DFT-HSE06 predicts that GaN (gallium(III) nitride) (R3m) (pressurized to 5 GPa) has a mean atomic volume of 11.1 Å3/atom. Measurements on GaN (P63mc) at ambient pressure find a volume of 11.52 Å³/atom (diffraction). DFT-r2SCAN predicts that H4SnNI3 (R3) has a mean atomic volume of 28.2 Å3/atom. DFT-PBEsol predicts that ScCuRhSi2 (F222) has a mean atomic volume of 14.7 Å3/atom. GFN1-xTB (tight binding) gives Sn9Si (R3m) a mean atomic volume of 32.9 Å3/atom. DFT-PBEsol predicts that Sc2HfN3 (P-3m1) has a mean atomic volume of 11.2 Å3/atom. rigid-ion Morse (force field) predicts that TiSiO4 (I-4) (+3% biaxial strain in the (001) plane) has a mean atomic volume of 20.3 Å3/atom. r2SCAN+rVV10 gives KCoO2 (P4/nmm) ((001)-plane biaxial strain: +2%) (remark: not the ground state) a mean atomic volume of 14.5 Å3/atom. In the lab, unstrained KCoO2 (P4/nmm) shows a volume of 14.36 Å³/atom (diffraction). PET-OMAD-S+D3(BJ) (machine-learned potential) predicts that chalcopyrite silver gallium diselenide (uniaxial strain ε = +1.6% along [110]) has a mean atomic volume of 23.6 Å3/atom. In experiments on unstrained AgGaSe2 (I-42d), the volume is 24.26 Å³/atom (diffraction). DFT-r2SCAN predicts that CaZrO3 (calcium zirconium oxide) (R-3c) has a mean atomic volume of 13.2 Å3/atom. In the lab, CaZrO3 (Pm-3m) shows a volume of 12.99 Å³/atom (diffraction). PET-OMat-S (machine-learned potential) gives TlGeI3 (R-3) a mean atomic volume of 44.4 Å3/atom. DFT-PBEsol gives A7 elemental antimony a mean atomic volume of 29.9 Å3/atom. Experimentally, it has a volume of 30.20 Å³/atom (diffraction). DFT-r2SCAN gives WTiSi3C5 (P3m1) (uniaxial strain ε = -0.8% along [11-20]) a mean atomic volume of 11.4 Å3/atom. BLYP predicts that alpha-strontium (remark: doubtful: the pseudopotential, basis or grid may have caused an error) has a mean atomic volume of 50.6 Å3/atom. In experiments on it, the volume is 56.32 Å³/atom (diffraction). DFT-r2SCAN predicts that L12 PtNi3 (Pm-3m) ((110)-plane biaxial strain: -1%) has a mean atomic volume of 11.8 Å3/atom. HSEsol gives TiNi2 (Fd-3m) a mean atomic volume of 11.8 Å3/atom. DFT-r2SCAN predicts that SrCaRu2Si2 (P4mm) has a mean atomic volume of 21.5 Å3/atom.